## Heusler Co₂TiSi
OFR2 results
magnetic moment per atom: 0.50 μ_B/atom
experiment: saturation moment per atom = 0.49 μB (L2_1 Heusler, 5 K, SQUID magnetometry)